First-principles data

Within EAM (force field), Ti$_{4}$CoNiCu$_{2}$ in P2$_{1}$/m (2/2 superlattice) is found to have a cell volume per atom of 14.5 Å³/atom.

Within PET-OMAD-S (machine-learned potential), B$_{4}$AsPSb$_{2}$ in R3m (2/2 superlattice) is found to have a formation energy of 0.17 eV per atom.

Within r²SCAN, HfTiTa$_{2}$N$_{4}$ in P2/m is found to have a cell volume per atom of 10.6 Å³/atom.

Within PBE+D3(BJ), a two-dimensional (2D) nanosheet of tungsten disulphide (WS$_{2}$) is found to have a theoretical bandgap of 1.92 eV.

Within PET-OMAD-S (machine-learned potential), YScAlN$_{3}$ in P2/c (2/2 superlattice) is found to have a K$_{0}$ of 190 GPa.

Within GLLB-SC, Cd$_{2}$Mg$_{2}$SeTe$_{3}$ in Pmm2 is found to have a CBM effective mass of 0.16 m0.

Within PBE+D3(BJ), VMoSSeTe$_{2}$ in P3m1 (2/2 superlattice) is found to have a net magnetization of 0.13 μB/atom.

CuAu-ordered GaAs$_{0.5}$P$_{0.5}$ (1/1 superlattice) was studied in r²SCAN, where its theoretical bandgap equals 1.55 eV. In the lab, GaAs0.5P0.5 (alloy, F-43m) shows a band gap of 2.0 eV (300 K).

CuGaO2 in P3m1 was studied in LDA, where its density ρ equals 5.991 g/cm3, its mean nearest-neighbor separation equals 1.881 Å, its length of lattice vector a equals 3.145 Å, its lattice parameter c equals 5.349 Å and its mean Cu–neighbor distance (4 nearest neighbors) equals 2.008 Å. When CuGaO2 (R-3m) is measured, the density is 6.034 g/cm³ (X-ray).

Within GGA-PBEsol, Sc2Ag4MgAl in P4/nmm (2 + 2 superlattice) is found to have a cell volume per atom of 17.8 Å³/atom.

Within LDA (VWN), Cd2AsH in P4/mmm is found to have a D(E) averaged from about 0.4 eV below to about 0.4 eV above E$_{F}$ of 0.269 states/eV per atom.

Within GGA-PBE, MnCoPt$_{2}$Pd$_{2}$Ni$_{2}$ in Pmmm (1/1 superlattice) is found to have a net magnetization of 1.04 μB/atom.

TiPtSiGe in Pm (1/1 superlattice) was studied in PET-OMAD-S (machine-learned potential), where its cell volume per atom equals 15.7 Å³/atom.

hcp titanium was studied in GGA-PBEsol, where its D(E) averaged from about 0.4 eV below to about 0.4 eV above E$_{F}$ equals 1.207 states/eV per atom, its direction-averaged Drude plasma frequency equals 3.952 eV, its in-plane Drude plasma frequency equals 3.897 eV, its ω$_{p}$ ∥ c equals 4.059 eV, its direction-averaged ρλ equals 11.33 10⁻¹⁶ Ω m² and its ρ$_{0λ}$ within the basal plane equals 12.45 10⁻¹⁶ Ω m². When it is measured, the plasma energy is 2.52 eV (Drude fit by eye to infrared optical constants).

Within r²SCAN, NiAs-type nickel bismuthide is found to have a length of lattice vector a of 4.123 Å, a lattice parameter c of 5.231 Å, a density ρ of 11.55 g/cm3, a mean nearest-neighbor separation of 2.666 Å and a mean Bi–neighbor distance (6 nearest neighbors) of 2.716 Å. In experiments on NiBi (P63/mmc), a = 4.07, c = 5.33 Å (anti-NiAs type, 298 K).

Within MACE-MPA-0 (machine-learned potential), SnPbSTe in Pm (1/1 superlattice) is found to have a Voigt–Reuss–Hill shear modulus of 11.23 GPa, a Hill Young's modulus E$_{H}$ of 29.17 GPa, a highest zone-center phonon frequency of the computed cell of 178.1 cm⁻¹, a Hill-averaged Poisson ratio of 0.298, a polycrystalline longitudinal sound velocity of 2.510 km/s and a v$_{t}$ (polycrystal) of 1.346 km/s.